Simulation summary

compound, symmetry, case, measured, method, mean atomic volume [Å³/atom]
hexagonal IrBaN, P63/mmc, -, -, r²SCAN+rVV10, 26
tetragonal sodium sulphate, I-42m, -, Na2SO4 (Cmcm): volume = 12.57 Å³/atom (diffraction), DFT (PBE), 17
monoclinic Na3Ag2CuC6N6, C2/m, -, -, r2SCAN meta-GGA, 17
hexagonal AlInO3, P63/mmc, -, -, r2SCAN meta-GGA, 11
hexagonal gallium triiodide, P63/mmc, -, GaI3 (P21/c): volume = 41.08 Å³/atom (diffraction), HSE06+D3, 54
orthorhombic VTiCl6, Fdd2, -, -, DFT (PBE), 25
rhombohedral CrCaF6, R-3, -, volume = 14.54 Å³/atom (diffraction), r2SCAN meta-GGA, 14
hexagonal AuGdSi, P63/mmc, -, -, DFT (PBE), 21
tetragonal W4VTi4, I4/mmm, -, -, r2SCAN meta-GGA, 16
tetragonal SnMn2O6, P42/mnm, -, -, DFT (PBE), 10
trigonal LaCaIO6, P-31c, spin-paired calculation, -, DFT (PBE), 15
cubic Ga12RhY4, Im-3m, -, -, r2SCAN meta-GGA, 18
FeOsCl8, C2/c, -, -, r²SCAN+U+rVV10, 24
tetragonal diiron arsenide, P4/nmm, -, volume = 13.10 Å³/atom (diffraction), r2SCAN meta-GGA, 13
rhombohedral VSiO3, R-3, -, -, r2SCAN meta-GGA, 9
tetragonal MgKP, P4/nmm, -, -, LAK, 25
tetragonal NiMg3O4, P4/mmm, -, -, r²SCAN+U+rVV10, 9
rhombohedral CrCm6O12, R-3, -, -, r2SCAN meta-GGA, 14
trigonal zinc pyrovanadate, P-31m, -, Zn2V2O7 (C2/m): volume = 12.71 Å³/atom (diffraction), r²SCAN+rVV10, 14
cubic rubidium hexabromotellurate, -, -, -, rev-vdW-DF2, 34
rhombohedral MnSiB2O6, R-3, -, -, r²SCAN+U, 9
vacancy-ordered double perovskite cesium hexachloroplumbate(IV), -, -, volume = 31.39 Å³/atom (diffraction), DFT (PBE), 36
ZrTaIr2, Cmcm, -, -, DFT (PBE), 18
hexagonal HgBaOSe, P63mc, -, -, r²SCAN+rVV10, 25